formula & symmetry & case & method & remark & result & lab value \\
\hline
Al1 Ta4 W5 & P4/mmm & under biaxial strain of +1.2% in the (100) plane & r²SCAN & - & density of states within about 0.2 eV of the Fermi level 0.702 states/eV per atom; energy relative to the unstrained cell 5.245 meV/atom; mean in-plane stress, positive in tension 4.095 GPa & - \\
Al2 Mg6 Sr1 & P4/mmm & under biaxial strain of +0.75% in the (001) plane & HSE06 & - & density of states within about 0.2 eV of the Fermi level 0.304 states/eV per atom & - \\
BaMnNiP2 & I-4m2 & +4.5% shear strain between [001] and [100] & HSE06 & - & density of states within about 0.2 eV of the Fermi level 0.248 states/eV per atom & - \\
Al3 Ca2 Mg1 Ni4 & P$\bar{4}$m2 & uniaxial strain ε = +1.6% along [001] & GGA-PBEsol & doubtful & density of states within about 0.2 eV of the Fermi level 0.611 states/eV per atom & - \\
EuRh2 & Fd-3m & -3.6% biaxial strain in the (001) plane & BEEF-vdW & - & density of states within about 0.2 eV of the Fermi level 2.631 states/eV per atom; spin polarisation near the Fermi level 75.12 %; largest spin moment on one atom 6.504 μB; energy relative to the unstrained cell 26.97 meV/atom; mean in-plane stress, positive in tension -6.478 GPa & - \\
Co2 Cr1 & Cmcm & under biaxial strain of +2% in the (001) plane & r2SCAN-L & - & density of states within about 0.2 eV of the Fermi level 1.170 states/eV per atom & - \\
B1 Eu1 Pd3 & Pm$\bar{3}$m & - & GGA-PBEsol & - & density of states within about 0.2 eV of the Fermi level 2.015 states/eV per atom; spin polarisation near the Fermi level 62.67 %; elastic constant C11 199.6 GPa; elastic constant C12 111.2 GPa; elastic constant C44 -9.40 GPa; largest spin moment on one atom 6.649 μB & - \\
Ca1 Cr1 F6 & R$\bar{3}$m & - & optB88-vdW+U & - & density of states within about 0.2 eV of the Fermi level 0.483 states/eV per atom; spin polarisation near the Fermi level 100 %; largest spin moment on one atom 2.186 μB & - \\
B19 TiAu & - & pressurized to 10 GPa & GGA-PBEsol & - & density of states within about 0.2 eV of the Fermi level 0.908 states/eV per atom; mean Fermi velocity 3.419 10⁵ m/s; spin polarisation near the Fermi level 4.44 %; largest spin moment on one atom 0.361 μB & TiAu (orthorhombic Pmma) at ambient pressure: ordered moment 0.15 μB (for Ti, neutron diffraction) \\
Cd2 Ge1 La2 & Cmcm & uniaxial strain ε = +1.5% along [100] & r²SCAN & - & density of states within about 0.2 eV of the Fermi level 0.803 states/eV per atom & - \\
TaNb4C5 & R-3m & at 6 GPa & r2SCAN+rVV10 & - & density of states within about 0.2 eV of the Fermi level 0.364 states/eV per atom & - \\
Mn7Pb & Fm-3m & - & LDA (VWN) & - & density of states within about 0.2 eV of the Fermi level 1.232 states/eV per atom; spin polarisation near the Fermi level -59.50 %; largest spin moment on one atom 3.671 μB & - \\